First-principles data

Compound; Symmetry; Case; Functional; Remark; Result; experiment
MnPtSb; F-43m; -; DFT-PBEsol; -; total magnetic moment per atom 1.33 μ_B/atom; saturation moment per atom = 1.38 μB (C1b)
Hf1 Pt1 Si1; Pnma; uniaxial [001] strain of -3%; PET-OMat-S+D3(BJ) (machine-learned potential); -; atomic volume 15.5 Å³/atom; unstrained Hf1 Pt1 Si1 (Pnma): volume = 15.91 Å³/atom (diffraction)
Ga2 N1 P1; P3m1; -; B3LYP; doubtful: the k-mesh, or the interpolation on it, may be too coarse; computed lowest direct bandgap 0.478 eV; -
Sb2S3; R-3m; -1.2% biaxial strain in the (0001) plane; PET-OMat-S+D3(BJ) (machine-learned potential); -; atomic volume 23.6 Å³/atom; unstrained Sb2S3 (Pnma): volume = 24.37 Å³/atom (diffraction)
Mn3SnO; R-3m; -; DFT-r2SCAN; -; total magnetic moment per atom 0.00 μ_B/atom; -
HfTiNb2C2N2; P3m1; +2% uniaxial strain along [11-20]; AM05; -; atomic volume 10.9 Å³/atom; -
Ag9 In1 Sn2; P-6m2; -1.2% biaxial strain parallel to (11-20); DFT-PBE; -; perpendicular strain ε_⊥ along the (11-20) normal 2.159 %; -
Ta2Nb2Si3Ge; Pm; +1.5% biaxial strain in the (001) plane; TPSS; -; computed VBM–CBM gap 0.00 eV; -
zinc germanium arsenide (ZnGeAs2); P-4m2; -; DFT-PBE; -; atomic volume 23.5 Å³/atom; ZnGeAs2 (I-42d): volume = 22.40 Å³/atom (diffraction)
InGaPSb; R3m; +0.75% biaxial strain in the (0001) plane; DFT-PBEsol; -; perpendicular strain ε_⊥ along the (0001) normal -0.383 %; -
Ge1 Pb3 Sn2; Imm2; +3% biaxial strain parallel to (010); DFT-r2SCAN; doubtful; E_strained − E_unstrained 13.62 meV atom⁻¹; -
silver (Ag); R-3m; +3% strain along [1-100], no Poisson relaxation; DFT-PBEsol; -; "density of electronic states g(E) within roughly 0.2 eV on either side of the Fermi level 0.279 states/eV per atom; mean magnitude of the group velocity on the Fermi surface 13.15 10⁵ m/s; σ (uniaxial, tension positive) 4.523 GPa"; -
Ge3 S3 Sb2 Te3; Cm; +1.5% (100) biaxial strain, out-of-plane dimension fixed; DFT (LDA); -; computed VBM–CBM gap 0.35 eV; -
In4 S1 Se1 Te2; Cm; -1.5% biaxial strain parallel to (100); DFT-PBE; -; "maximum first-shell bond length around selenium 2.656 Å; perpendicular strain ε_⊥ along the (100) normal 1.510 %"; -
Ba3 Sn2 Te7; I4/mmm; -; r2SCAN+D3(BJ)-ATM; -; computed VBM–CBM gap 0.00 eV; -
C14 Laves phase ZrRe2; -; -; DFT-PBE; -; computed VBM–CBM gap 0.00 eV; band gap = 0 eV (a metal, no gap)
Mo1 Ni1 Ti2; P4/mmm; -; MACE-MPA-0 (machine-learned potential); -; E_f -0.28 eV per atom; -
Cr2 S4 Ti1; C2/m; +2% strain along [001], no Poisson relaxation; DFT-HSE06; -; maximum local spin moment 2.811 μ_B; -
Co3 Mg1 Ni3 Sn6; Cmm2; -0.8% biaxial strain parallel to (001); PET-OMat-S (machine-learned potential); -; atomic volume 16.3 Å³/atom; -
Hf1 N8 Nb7; Cmmm; -; r2SCAN+rVV10; -; density of electronic states g(E) within roughly 0.4 eV on either side of the Fermi level 0.415 states/eV per atom; -
Hf1 O8 Ru1 Ti2; Pm; -; DFT-r2SCAN; -; "ρ 6.317 g cm⁻³; mean nearest-neighbour distance 1.964 Å; cell parameter a 4.632 Å; b 3.080 Å; cell length c 9.274 Å; lattice angle β of the conventional cell 90.32 degrees"; -
Lu2Ge2O5; P-3m1; -; r2SCAN+rVV10; -; computed VBM–CBM gap 0.78 eV; -
Cr2 Mo1 N4 Zr1; P3m1; -; DFT-PBEsol; not the ground state; atomic volume 9.6 Å³/atom; -
MnCoPtNi; Imma; -3% biaxial strain in the (001) plane, other dimensions held; WC; -; "density of electronic states g(E) within roughly 0.2 eV on either side of the Fermi level 1.134 states/eV per atom; spin polarization near E_F 33.52 %; maximum local spin moment 2.704 μ_B"; -